First-principles data

r²SCAN run on GeSi5 (Imm2), at 6 GPa finished: average volume per atom = 19.4 Å3/atom
LDA run on stannite-type Cu2HgGeS4 finished: average volume per atom = 18.9 Å3/atom [lab value: volume 19.84 Å³/atom (diffraction)]
TM run on FeSi (Pm-3m), -2% biaxial strain in the (110) plane finished: average volume per atom = 9.9 Å3/atom
LDA run on PbSbO2I (P21/m) finished: average volume per atom = 22.8 Å3/atom
PET-OMAD-S (machine-learned potential) run on KNaLi2Be4Sb4 (C2/m) finished: average volume per atom = 20.4 Å3/atom
HSEsol run on Ti4Nb3MoN4 (I4mm) finished: average volume per atom = 12.1 Å3/atom
PBEsol run on Ge5SSe2Te2 (R3m) finished: average volume per atom = 23.0 Å3/atom
PBEsol run on NbAu4 (I4/m), -2.4% [001] uniaxial strain finished: average volume per atom = 16.9 Å3/atom
r²SCAN run on SrCa2SnO (P4/mmm) finished: average volume per atom = 24.1 Å3/atom
r²SCAN run on LaY3Ag2 (P4/mmm) finished: average volume per atom = 27.8 Å3/atom
SevenNet-l3i5 (machine-learned potential) run on Er2Ni2Sn (Immm) (remark: not the ground state) finished: average volume per atom = 19.5 Å3/atom
PBEsol run on TaNb3AsBi3 (Pmm2), -2.4% [010] uniaxial strain finished: average volume per atom = 21.1 Å3/atom